CsRbSr₂I₆ in P4/mmm, external pressure of 2 GPa; PET-MAD-S 1.6 (machine-learned potential); atomic volume: 46.9 Å3/atom
TaNbN₂ in P3m1, -1% strain applied along the [112̄0] axis; DFT (PBEsol); atomic volume: 10.4 Å3/atom
CdCrGeO₅ in C2/c; PBE+U; atomic volume: 12.2 Å3/atom
PtNiGeSi in Pm, at 7.5 GPa; DFT (LDA); atomic volume: 13.3 Å3/atom
Si₂GeC in P4̄m2, +0.8% strain applied along the [110] axis; DFT (PBE); atomic volume: 15.4 Å3/atom
Sn2GeSeTe2 in P3m1, -0.5% biaxial strain in the (0001) plane; DFT (PBEsol); atomic volume: 27.8 Å3/atom
VPtS4 in P2/m, at 0.5 GPa; PBE+D3(BJ); atomic volume: 17.2 Å3/atom
Hf₄MoN₅ in R3̄m; DFT (PBEsol); atomic volume: 11.0 Å3/atom
Ba5Bi3 in P63/mcm, +1% uniaxial strain along [1-100]; DFT (PBEsol); atomic volume: 43.7 Å3/atom
CdZnS₂ in Cm; DFT (PBEsol); atomic volume: 21.9 Å3/atom
In₄Sb₃Bi in Pmm2; DFT (PBE); atomic volume: 37.8 Å3/atom
HfW₂TiO₈ in Cmmm, +0.5% strain applied along the [001] axis; DFT (PBEsol); atomic volume: 11.3 Å3/atom
Hf₃Al₃C₅ in P6₃/mmc; DFT (r2SCAN); atomic volume: 11.9 Å3/atom
GeSiO₄ in Cmmm, +1.2% strain applied along the [100] axis; DFT (PBEsol); atomic volume: 8.7 Å3/atom
MoSTe in R3m, ε_biax = -2.4% in the (0001) plane; optB88-vdW; atomic volume: 21.4 Å3/atom
nickel in Fm3̄m, spin polarisation off; DFT (LDA); atomic volume: 10.0 Å3/atom [experimental value: Ni (Fm-3m): volume = 10.94 Å³/atom (293 K, diffraction)]